Simulation summary

Mg3MnRh4 in Pmmm / DFT (r2SCAN) / 1/α at 30.4 nm (TDDFT) 19.7 nm / 1/α at 58.4 nm (TDDFT) 8.4 nm / TDDFT reflectance at 30.4 nm 0.62 % / TDDFT reflectance at 58.4 nm 9.22 %
orthorhombic CdGeAsP in I2_12_12_1 / DFT (r2SCAN) / calculated density 5.07 g/cm3 / ΔE vs. competing phases 6 meV/atom / E_coh 2.96 eV/atom
orthorhombic strontium pyroniobate in Cmc2_1 / G₀W₀@r²SCAN / Nv*K* (electrons, G_0W_0) 1.2 / G₀W₀ conduction-band effective mass in the light-mass direction 0.63 m_e / G₀W₀ conduction-band effective mass in the heavy-mass direction 4.67 m_e / assured Fermi surface complexity factor for electrons from G0W0 1.2 / assured electron density-of-states effective mass (G0W0) 1.48 m_e
hexagonal Al3Ta2Hf2 in P6/mmm, (10-12) surface / DFT (r2SCAN) / E_surf 2.36 J/m²
cubic AlSc3O in Pm-3m / isotropic Eliashberg theory in r²SCAN / superconducting transition temperature from isotropic Eliashberg theory 0.5 K
La5Ni2Cu5 in C2/m / DFT (r2SCAN) / middle principal plasma frequency normalised by the highest 0.82 / solar absorptance αs (flat surface) 38 % / visible light transmittance of a film 200 nm thick 0.00 % / −Re(ε)/Im(ε) at a wavelength of 555 nm 0.34 / spectral reflectance at 555 nm 56 % / difference in reflectivity between polarization directions at a wavelength of 555 nm 6 points
rhombohedral NaSbTe2 in R-3m / r²SCAN+rVV10 / net spin moment 0.00 μB/atom
full-Heusler SnNi2Sc / DFT (r2SCAN) / volume per atom 15.0 Å³ per atom [lab value: volume 15.10 Å³/atom (diffraction)]
orthorhombic Bi3Ba4O11 in Amm2 / DFT (r2SCAN) / net spin moment 0.00 μB/atom
MoTeS in P-3m1 / strained cells' levels (r²SCAN, without spin-orbit coupling) / conduction-band deformation potential 1.7 eV
NiV2Se4 in C2/m / r²SCAN+rVV10 / transport spin polarization (negative if minority spins dominate) 0.00 % / r.m.s. velocity on the Fermi surface 0.98 10⁵ m/s / minimum plasma frequency over all directions 0.29 eV / ρλ figure of merit 440.1 10⁻¹⁶ Ω m² / minimum ρλ over the transport axes 326.8 10⁻¹⁶ Ω m² / (ρλ)_max (worst axis) 600.1 10⁻¹⁶ Ω m²
ZrTaSi in Pnma / the Boltzmann equation for a metal (on r²SCAN's electron-phonon coupling, with PBEsol's spin-orbit correction) / electron MFP at 300 K (r²SCAN, incl. SOC correction if any) 6.2 nm / intrinsic (phonon-limited) resistivity ρe-ph at T = 300 K (r²SCAN plus SOC correction, if any) 33.58 μΩ·cm / 300 K resistivity of 8-nm-wide square nanowires from r2SCAN, corrected for spin-orbit interaction where applicable 36.3 μΩ·cm / electron transport relaxation time τtr at 300 K (Drude model, r2SCAN, incl. any SOC correction) 14.6 fs / ratio of the resistivity along the least conductive direction to that along the most conductive 2.48 / electron-phonon resistivity at 300 K along the direction of highest conductivity 21.99 μΩ·cm
V3S in I-42m / DFT (r2SCAN) / minimum over directions of the phonon-limited resistivity ρ at 300 K (r2SCAN, with SOC correction if any) 126.85 μΩ·cm
tetragonal BeCd3Te4 in I-42m / r²SCAN+rVV10 / shear modulus μ 18 GPa / Young modulus 48 GPa
wurtz-stannite CdCu2SiS4, temperature: 300, mass of: Cd, mass: 65.4 / Boltzmann equation in r²SCAN, with Cd's mass set to 65.4 / off-diagonal share of the phonon thermal conductivity at 300 K from r2SCAN Boltzmann transport with one atomic species assigned a different mass 4.00 % / 4-phonon to total scattering rate ratio τ_4ph⁻¹/τ_tot⁻¹ for heat-carrying modes with one element's mass rescaled (phonon BTE, r2SCAN, 300 K) 13.0 % / κ-weighted median phonon MFP at 300 K with mass substitution on one element (Boltzmann transport, r2SCAN meta-GGA) 128.0 nm / lattice thermal conductivity along the a axis at 300 K from the Boltzmann transport equation in r2SCAN with the atomic mass of one element changed 4.22 W/m-K / r2SCAN lattice thermal conductivity κ_lat in the b direction at 300 K from the Boltzmann transport equation with one element's mass altered 3.55 W/m-K / κph ∥ c (300 K, phonon BTE, DFT-r2SCAN, modified mass for one element) 4.55 W/m-K
trigonal V2TiC3 in P-3m1 / DFT (r2SCAN) / intrinsic resistivity at 300 K 49.0 μΩ·cm